At the DFT (LDA) level, rocksalt PbSe (Fm-3m) shows a polycrystalline longitudinal elastic wave velocity v_l of 3.427 km s⁻¹, a S-wave velocity of the polycrystalline material of 1.929 km s⁻¹ and a Debye temperature from elastic constants of 211.7 K. Measurements on it find a longitudinal speed of sound of 3220 m/s (NaCl type), a transverse speed of sound of 1750 m/s (300 K, ultrasonic pulse-echo) and a Debye temperature of 138 K (cubic, single crystal).

At the PBEsol+SOC level, CrNa2Se4Ti (P2/m) shows an average DOS within approximately ±0.4 eV of the Fermi level of 0.429 states/eV per atom, a maximum spin magnetic moment on a single atom of 3.146 Bohr magnetons and a maximum absolute local orbital moment of 0.020 Bohr magnetons.

At the DFT-r2SCAN level, NOTi2 (P-62m) (superlattice, 2/2 stacking) shows an average DOS within approximately ±0.4 eV of the Fermi level of 0.460 states/eV per atom.

According to MS-PBEl, Pt2Si4TiZr (C2/m) (superlattice, 2/2 stacking) has an average DOS within approximately ±0.4 eV of the Fermi level of 0.286 states/eV per atom.

At the DFT-PBEsol level, Heusler MnCo2Si (Fm-3m) shows a lattice parameter a of 5.560 angstrom, a density of 7.765 g/cm3, a mean nearest-neighbour (NN) spacing of 2.407 angstrom and an average distance d_avg from Si to the 8 nearest atoms of 2.407 angstrom. In experiments on it, a = 5.67 Å (L21).

At the DFT-r2SCAN level, BiCl2O4PbSbSn (Cm) (superlattice, 2/2 stacking) shows an average volume per atom of 19.0 Å³/atom.

According to v2-sregTM, CoCuNiSi3 (R3m) has a computed energy gap of 0.00 eV.

At the r2SCAN+rVV10 level, Cr5Mo (Cmmm) (remark: doubtful: it includes the strain energy of another functional's geometry) shows a ΔH_f of 0.28 eV per atom.

At the DFT-PBEsol level, B4NbW (R-3m) (superlattice, 2/2 stacking) shows a ΔH_f of -0.54 eV per atom.

At the DFT-r2SCAN level, LuScMn2Ru2Si2Ge2 (C222) (1 + 1 superlattice) shows a density of 7.559 g/cm3, a mean nearest-neighbour (NN) spacing of 2.521 angstrom, a lattice parameter a of 5.553 angstrom, a b lattice parameter of 10.40 angstrom, a lattice parameter c of 5.576 angstrom and an average distance d_avg from Si to the 5 nearest atoms of 2.388 angstrom.

According to r2SCAN+D3(BJ), Ti4AlGaO2 (P-6m2) (1 + 1 superlattice) has an average volume per atom of 12.5 Å³/atom.

At the LDA+SOC level, CeLaPt8 (P4/nmm) (superlattice, 2/2 stacking) shows an average volume per atom of 17.9 Å³/atom.

At the DFT-r2SCAN level, NbTaTl2Zn4 (P4/mmm) (superlattice, 1/1 stacking) shows an average volume per atom of 17.1 Å³/atom.

According to MACE-MPA-0 (machine-learned potential), CoCu2Ni2 (I4mm) has a ΔH_f of 0.05 eV per atom.

According to DFT-r2SCAN, CuPSiZr (P4/nmm) has a lattice parameter a of 3.578 angstrom, a lattice parameter c of 9.510 angstrom, a density of 5.833 g/cm3, a mean nearest-neighbour (NN) spacing of 2.513 angstrom and an average distance d_avg from Si to the 8 nearest atoms of 2.672 angstrom. When it is measured, a = 3.566, c = 9.421 Å (powder X-ray diffraction).

According to MACE-MPA-0 (machine-learned potential), NaCaCl3 (R3c) has a ΔH_f of -2.28 eV per atom.

At the vdW-DF-C09 level, HfNTiZr (Cm) (superlattice, 2/2 stacking) (remark: doubtful: it includes the strain energy of another functional's geometry) shows a ΔH_f of -1.13 eV per atom.

At the DFT-r2SCAN level, LiPd2 (Fd-3m) shows a ΔH_f of -0.23 eV per atom.

According to PBEsol+SOC, Co3GaSc2Zr2 (P4mm) (superlattice, 2/2 stacking) has an average DOS within approximately ±0.4 eV of the Fermi level of 0.682 states/eV per atom, a maximum spin magnetic moment on a single atom of 0.840 Bohr magnetons and a maximum absolute local orbital moment of 0.041 Bohr magnetons.

According to DFT-r2SCAN, GeSe4Sn (I-4) (superlattice, 3/3 stacking) has a median optical transition energy of 4.963 eV.

According to DFT-r2SCAN, PbRh10Sn (Cmmm) (superlattice, 2/2 stacking) has an average volume per atom of 14.9 Å³/atom.

According to DFT-r2SCAN, BiCoGaInLa (Pmmm) (superlattice, 1/1 stacking) has an average DOS within approximately ±0.4 eV of the Fermi level of 0.584 states/eV per atom, a G_H of 30.53 GPa, a Hill Young's modulus E_H of 79.98 GPa, a Hill-averaged Poisson ratio of 0.310, a polycrystalline longitudinal elastic wave velocity v_l of 3.686 km s⁻¹ and a S-wave velocity of the polycrystalline material of 1.934 km s⁻¹.

At the DFT-r2SCAN level, MnO2SSeSr2Zn (P3m1) (superlattice, 1/1 stacking) shows an average volume per atom of 20.4 Å³/atom.

According to sX-LDA, a 2D slab of At2Sn (180°-twisted bilayer, At-on-Sn stacking) has a computed E_g^dir of 1.979 eV.